{"compound": "tetragonal Sc4FeRh3(100) surface", "space_group": "I4/mmm, tetragonal", "system": "d_slab = 4.5 Å", "method": "r2SCAN meta-GGA", "remark": "doubtful", "WF [eV]": 3.4}
{"compound": "NbMo11Al4", "space_group": "I-42m", "system": "neutral Mo vacancy (site 1 of 3), 32-atom cell", "method": "SOGGA11", "density of states within about 0.4 eV of the Fermi energy [states/eV per atom]": 0.602}
{"compound": "r-BN", "system": "neutral H_{i}, supercell of 50 atoms", "method": "GW (G₀W₀@r²SCAN)", "calculated maximum bandgap in the neighbourhood of the Fermi energy [eV]": 3.698, "calculated energy of the lowest unoccupied state relative to the highest occupied state [eV]": 0.859, "observed": "undoped BN (3-layer polytype, R3m): optical gap 5.95 eV (8 K, micro-photoluminescence)"}
{"compound": "monoclinic Sn2PbGeSeTe3", "space_group": "Pm, monoclinic", "method": "TASK", "remark": "doubtful", "hole effective mass (harmonic mean over directions) [m0]": 0.109}
{"compound": "monoclinic CuCd2InSe4(010) surface", "space_group": "Cm, monoclinic", "system": "d_slab = 8.4 Å", "method": "HSE06 hybrid DFT", "ionisation energy [eV]": 5.7}
{"compound": "tetragonal FrLiZnPo2(100) surface", "space_group": "I-4m2, tetragonal", "system": "d_slab = 4.6 Å", "method": "HSE06 hybrid DFT", "ionisation energy [eV]": 4.9}
{"compound": "Cd3Zn2Te5", "space_group": "Cm", "system": "(010) surface, 6.7 Å film", "method": "HSE06 hybrid DFT", "ionisation energy [eV]": 5.7}
{"compound": "trigonal Nb2C", "space_group": "P-3m1, trigonal", "system": "Cd_{Nb}, 1 of 18 replaced", "method": "r2SCAN meta-GGA", "unit-cell edge length a [Å]": 3.140, "c lattice constant [Å]": 4.991, "⟨dNN⟩ (dopant site, 3-fold coordination) [Å]": 2.451, "relative change in volume per atom [%]": 0.656}
{"compound": "Pd4Au2Cu5", "space_group": "C2/m", "system": "(100) surface, 19.2 Å film", "method": "HSE06 hybrid DFT", "WF [eV]": 4.7}
{"compound": "monoclinic Ag2Al2SSe3", "space_group": "C2, monoclinic", "system": "I_{S}, 1 of 4 replaced", "method": "PET-OMat-S (machine-learned potential)", "substitution energy [eV]": 1.4}
{"compound": "cubic YScIrZn(110) surface", "space_group": "F-43m, cubic", "system": "d_slab = 7.1 Å", "method": "HSE06 hybrid DFT", "density of states within about 0.2 eV of the Fermi energy [states/eV per atom]": 0.580}
{"compound": "tetragonal SrAgGe3", "space_group": "I4mm, tetragonal", "method": "PET-OMat-S (machine-learned potential)", "V/N [Å^3/atom]": 23}
{"compound": "Ta5Ru", "system": "(010)-oriented slab, t_film ≈ 14 Å, surface ∥ parent {110}_cubic, outermost Ta → Nb", "method": "DFT (PBEsol)", "mean distance to the closest neighbouring atom [Å]": 2.723, "vertical height h between the lowest and highest atoms [Å]": 11.29, "nearest-neighbour distance from a substitution site to the rest of the slab [Å]": 2.660}
{"compound": "trigonal RuCu8Al3", "space_group": "P3m1, trigonal", "system": "Au_{Cu} (site 1 of 8), 12.5% Au-doped", "method": "HSE06 hybrid DFT", "density of states within about 0.4 eV of the Fermi energy [states/eV per atom]": 0.310}
{"compound": "tetragonal RhPt2Zn4", "space_group": "I4/mmm, tetragonal", "system": "neutral Rh_{Zn}, 28 atoms per supercell, pure elements as reference", "method": "PET-OMAD-S (machine-learned potential)", "remark": "doubtful: it relaxed to a cell whose proportions differ from the given one's by over 8%", "defect formation enthalpy ΔHf [eV]": 1.9}
{"compound": "orthorhombic ZnSiN2", "space_group": "Pna21", "system": "Sb substituting for Si, 1 in 8", "method": "MACE-MPA-0 (machine-learned potential)", "substitution energy [eV]": 5.2}
{"compound": "tetragonal Sc2Pt9Zn", "space_group": "P4/mmm, tetragonal", "system": "neutral V_{Pt} (site 4 of 4), supercell of 24 atoms", "method": "HISS", "density of states within about 0.4 eV of the Fermi energy [states/eV per atom]": 0.489}
{"compound": "tetragonal Mg2CdZn2Se5(100) surface", "space_group": "I-4m2, tetragonal", "system": "d_slab = 4.1 Å", "method": "r2SCAN meta-GGA", "ionisation energy [eV]": 6.0}
{"compound": "orthorhombic Cs2NiPo2(010) surface", "space_group": "Immm, orthorhombic", "system": "d_slab = 4.2 Å", "method": "HSE12", "remark": "doubtful: the gap is so narrow that the bands may be crossed or inverted", "calculated minimum direct band gap [eV]": 0.138}
{"compound": "TiNbZnSn", "space_group": "Pmmm", "system": "Pb substituting for Sn, 1 in 8", "method": "r2SCAN meta-GGA", "substitution energy [eV]": 0.8}
{"compound": "monoclinic CoGeO3(001) surface", "space_group": "C2/c, monoclinic", "system": "d_slab = 9.9 Å", "method": "PBEsol+DMFT", "calculated bandgap energy [eV]": 2.9}
{"compound": "orthorhombic MgCoCrS4", "space_group": "Imma, orthorhombic", "system": "neutral Cr_{Co}, supercell of 28 atoms", "method": "MVS", "total magnetic moment per cell [Bohr magnetons]": 14.98, "maximum local spin moment [Bohr magnetons]": 3.076}
{"compound": "rhombohedral Ag2ZrCl6(0001) surface", "space_group": "R-3, rhombohedral", "system": "d_slab = 17.5 Å", "method": "HSE06 hybrid DFT", "ionisation energy [eV]": 8.1}
{"compound": "hexagonal CaY2Ag6(10-10) surface", "space_group": "P6/mmm, hexagonal", "system": "d_slab = 7.0 Å", "method": "PET-OMat-S (machine-learned potential)", "surface energy γ [J/m^2]": 0.9}
{"compound": "monoclinic TaMoS3Te", "space_group": "Pm, monoclinic", "system": "N_{S} (site 1 of 6), 1 of 12 replaced", "method": "HSE06+D3(BJ)", "density of states within about 0.4 eV of the Fermi energy [states/eV per atom]": 0.278}
{"compound": "triclinic Pt4Pd5In4", "space_group": "P-1, triclinic", "system": "neutral V_{Pd} (site 3 of 3), 26 atoms per supercell, pure elements as reference", "method": "r2SCAN meta-GGA", "defect formation enthalpy ΔHf [eV]": 1.0}
{"compound": "cubic Ta4Pt4AlIn3", "space_group": "P-43m, cubic", "method": "TASK", "calculated bandgap energy [eV]": 1.4}
{"compound": "tetragonal Sr2TiO3F2(100) surface", "space_group": "P4/nmm, tetragonal", "system": "d_slab = 7.5 Å", "method": "r²SCAN+D3(BJ)", "CBM depth below vacuum [eV]": 2.2}
{"compound": "tetragonal ZrPdAl5", "space_group": "P4/mmm, tetragonal", "system": "Ni_{Pd}, 1 of 4 replaced", "method": "r2SCAN meta-GGA", "density of states within about 0.4 eV of the Fermi energy [states/eV per atom]": 0.354}
{"compound": "orthorhombic CaScNi2Al4", "space_group": "Amm2, orthorhombic", "method": "DFT (PBEsol)", "θD^el [K]": 488.7}
{"compound": "trigonal GaAl5As2Sb4", "space_group": "P3m1, trigonal", "system": "neutral V_{Ga}, supercell of 48 atoms", "method": "r2SCAN meta-GGA", "remark": "doubtful: the moment doesn't fit the electron count, so bands are partly filled on this k-mesh", "total magnetic moment per cell [Bohr magnetons]": 0.778, "maximum local spin moment [Bohr magnetons]": 0.169}
{"compound": "orthorhombic Fe5Co6Ga", "space_group": "Immm, orthorhombic", "system": "neutral V_{Fe} (site 1 of 3), 24 atoms per supercell, pure elements as reference", "method": "DFT (PBEsol)", "defect formation enthalpy ΔHf [eV]": 2.0}